First-principles data

Mg₃Zn₂CdS₃Se₃ (space group P31m, No. 157), +2.4% uniaxial strain along [0001], other dimensions held; PBEsol; calculated minimum direct energy gap: 1.605 eV
Ni3Fe (space group I4/mmm), +2.4% biaxial strain in the (001) plane, other dimensions held; PBEsol; mean nearest-neighbour distance: 2.494 angstrom; minimum first-shell distance around Ni: 2.494 angstrom; maximum distance from Ni to its first-shell neighbors: 2.523 angstrom
FeSb (space group P6₃/mmc, No. 194), no spin; r2SCAN; electronic density of states near the Fermi level (within about 0.4 eV): 1.220 states/eV per atom
W₃MoTe₈ (space group P6̄m2, No. 187); rVV10; bulk modulus B0: 41 GPa
orthorhombic SiSe₂, +3% biaxial strain in the (100) plane; r²SCAN+D3(BJ); min. optical phonon freq. at Γ (imag. as negative): 51.03 cm⁻¹
MoSb₂ (space group Pnnm, No. 58); PBEsol; volumetric mass density: 8.182 g/cm^3; mean nearest-neighbour distance: 2.693 angstrom; unit-cell edge length a: 6.300 angstrom; cell parameter along the b axis: 6.876 angstrom; c: 3.181 angstrom; avg. NN distance at the Mo site (6 neighbors): 2.710 angstrom
TaVC₂ (space group P6̄, No. 174); revPBE; formation energy: -0.06 eV/atom
Zr₂CoAuSn₂ (space group R3m, No. 160), on the lattice of Zr2IrAuSn2; PW91; calculated minimum direct energy gap: 0.925 eV
Hf3S5Se, sheet; PET-OMAD-S (machine-learned potential); mean in-plane stiffness (2D Young's modulus): 69.09 N/m
cubic perovskite CsPbBr₃; PBE+D3; cell volume per atom: 41.7 Å^3/atom; vs measured: volume = 40.45 Å³/atom (diffraction)
Ge₂Bi₂Se₂Te₃ (space group Cm, No. 8); r2SCAN (remark: doubtful: the gap is so narrow that the bands may be inverted); effective mass of electrons: 0.13 m_0
Sn₃Ge₄SeTe₆ (space group Cm, No. 8); PET-MAD-S 1.6 (machine-learned potential) (remark: without LO-TO splitting); highest optical phonon frequency at Γ: 179 cm⁻¹
InGa₃S₄ (space group P3m1, No. 156); PET-OMat-S+D3(BJ) (machine-learned potential); formation energy: -0.67 eV/atom
ZrHf₃S₈, nanosheet; PBE (remark: doubtful); effective mass of electrons: 0.47 m_0
AgCuIn (space group I4mm); PBEsol; cell volume per atom: 16.5 Å^3/atom
CrSb₂ (space group Fdd2, No. 43), +3% biaxial strain in the (010) plane; PBE; maximum distance from Sb to its first-shell neighbors: 2.932 angstrom; lattice strain perpendicular to the (010) planes: -1.427 %